First-principles data

compound, space group, case, lab value, method, remark, result
CaCdSi2O6, C2/c, -, -, GGA-PBEsol, -, shear sound speed (polycrystalline) 3.074 km/s; elastic-constant Debye temperature TD 445.7 K
Li2SnN2 (lithium tin nitride), P-3m1, -, -, SevenNet-l3i5+D3(BJ) (machine-learned potential), -, V/N 10 Å³/atom
Hf3CoNiSi3 (hafnium cobalt nickel silicide), Amm2, (001) plane strained biaxially by +0.8%, -, GGA-PBE, -, V/N 15 Å³/atom
In3Ga2AlN6, P3m1, -, -, GGA-PBE, doubtful: the gap is so narrow that the bands may be inverted, average electron effective mass 0.08 m0
Ba2CaMoO6 (barium calcium molybdenum oxide), Fm-3m, -, -, GGA-PBE, -, Hill-averaged shear modulus GH 60.17 GPa; Hill-averaged Young's modulus 152.9 GPa; elastic constant C11 213.9 GPa; elastic constant C12 59.60 GPa; elastic constant C44 50.91 GPa
BaSi2 (barium silicide), P6/mmm, -, BaSi2 (Pnma): formation enthalpy -36.6 kcal/mol (298 K), PBE+D3(BJ), -, E_form -0.4 eV/atom
alpha-AgSbS2, C2/c, uniaxial strain ε = -0.75% along [001], -, GGA-PBE, -, strain energy per atom 0.147 meV per atom; stress along the uniaxial loading direction (positive for tension) -0.242 GPa; hole eff. mass (directional harmonic avg.) 1.189 m0
rhombohedral MoS2, -, -, -, HSEsol, -, computed band gap Eg 1.3 eV
Sc2CO, R-3m, -, -, GGA-PBEsol, -, E_form -2.0 eV/atom
A-type Y2O3, -, (10-10) plane strained biaxially by +2%, "unstrained Y2O3 (bixbyite, Ia-3): band gap 5.5 eV", HSE06@PBE, -, computed band gap Eg 6.0 eV
ordered In0.5Ga0.5N, P3m1, (10-10) plane strained biaxially by +0.5%, -, GGA-PBEsol, -, "strain energy per atom 0.485 meV per atom; average in-plane normal stress (+ tensile, − compressive) 1.438 GPa"
TaTiO4 (tantalum titanium oxide), P-421m, -, -, GGA-PBE, doubtful, N(E) within ~0.4 eV of EF 0.446 states/eV per atom; spin polarization near the Fermi level 56.56 %
TlCuSnN2 (thallium copper tin nitride), P-4m2, -, -, PET-OMat-S (machine-learned potential), -, V/N 19 Å³/atom
Co6HfZr2Si6 (cobalt hafnium zirconium silicide), C2/m, -, -, LDA, -, computed band gap Eg 0.0 eV
Ba2YPaO6 (barium yttrium protactinium oxide), Fm-3m, -, -, HSE, -, computed band gap Eg 5.5 eV
Ca3Mn2O7 (calcium manganese oxide), Cmcm, uniaxial strain ε = -2.4% along [001], unstrained Ca3Mn2O7 (Cmcm): volume 11.21 Å³/atom (diffraction), MACE-MPA-0+D3(BJ) (machine-learned potential), -, V/N 11 Å³/atom
ordered In0.75Ga0.25Se, I422, (110) plane strained biaxially by +1.2%, -, GGA-PBEsol, -, V/N 26 Å³/atom
WZ GaAs, -, -, GaAs (F-43m): Young's modulus 124 GPa; GaAs (phase not stated): shear modulus 46.6 GPa (isotropic average), LDA, -, Hill-averaged shear modulus GH 45.30 GPa; Hill-averaged Young's modulus 112.9 GPa; elastic constant C11 141.0 GPa; elastic constant C12 48.25 GPa; elastic constant C13 31.22 GPa
cubic ZnS, -, uniaxial strain ε = +0.5% along [110], "unstrained ZnS (F-43m): static permittivity 8.9 (300 K, oscillator fit to infrared reflectivity)", GGA-PBE, -, ε(0) 9
ordered Si2.5Ge0.5N4, Pm, (001) plane strained biaxially by +1.5%, -, GGA-PBE, -, first-shell N bond distance (max.) 1.857 Å; strain along the (001) plane normal -1.077 %
Ce2GaSb4As, Cmmm, -, -, PET-OMat-S (machine-learned potential), -, E_form -0.6 eV/atom
GePS3, Pc, -, -, rVV10, doubtful, hole eff. mass (directional harmonic avg.) 1.555 m0
Ti3Ta3Al2C4 (titanium tantalum aluminum carbide), P-3m1, -, -, PET-MAD-S 1.6 (machine-learned potential), -, lowest zone-centre optic mode frequency (negative when imaginary) 56.79 cm^-1
InGaAsSb, P3m1, (10-10) plane strained biaxially by +1.6%, -, SevenNet-l3i5 (machine-learned potential), -, "strain energy per atom 3.159 meV per atom; average in-plane normal stress (+ tensile, − compressive) 1.042 GPa"